Q: What does DFT (LDA) give for ilmenite LiNbO₃ (0001) (d_slab = 9.2 Å)?
A: The mean nearest-neighbor separation is 1.904 angstrom, the vertical distance between the film's topmost and bottommost nuclei is 7.581 angstrom and the closest atom–atom distance is 1.876 angstrom.

Task: estimate the revPBE result for SnGeSeTe in R3m, no. 160.
Answer: average electron effective mass 0.30 m_0

Task: estimate the DFT-PBE result for N substituting for S in SnS2 in I41/amd (1 in 16).
Answer: total spin magnetic moment of the cell 0.998 μ_B and largest atomic spin magnetic moment 0.538 μ_B

Task: estimate the MACE-MPA-0 (machine-learned potential) result for CuInHfO₄ in Imma, no. 74.
Answer: Poisson's ratio (Voigt–Reuss–Hill average) 0.302, speed of sound (longitudinal, polycrystalline) 5.086 km/s, isotropic aggregate VS 2.707 km/s and θD from the mean sound velocity 386.1 K

Task: estimate the HSE06@PBE result for MgZn₃S₂Se₂ in P3m1, no. 156.
Answer: computed minimum direct energy gap 2.623 eV

Task: estimate the hybrid DFT (HSE06) result for a sheet of In4Te2SeS.
Answer: computed band gap Eg 1.77 eV

Task: estimate the revPBE result for IrRhPt₂O₈ in Pmmm, no. 47.
Answer: density of states within about 0.4 eV of the Fermi energy 0.518 states/eV per atom

Q: What does DFT-PBE give for TaCu in R-3m, no. 166?
A: The E_form is 0.27 eV atom⁻¹.

Task: estimate the PBE+D3 result for Zn₆TeS₂Se₃ in C2, no. 5.
Answer: average electron effective mass 0.11 m_0

As measured, Al2O3 (C2/m) has a volume of 9.37 Å³/atom (diffraction).
Q: What does DFT-PBE give for theta-Al₂O₃?
A: The V/N is 9.6 A^3/atom.

Q: What does DFT (r2SCAN) give for Pb₃ZrHfSnO₉ in Pm, no. 6?
A: The average electron effective mass is 0.38 m_0.

Task: estimate the PBE+D3(BJ) result for TaW2MoS8 in P-6m2.
Answer: density of states within about 0.4 eV of the Fermi energy 0.174 states/eV per atom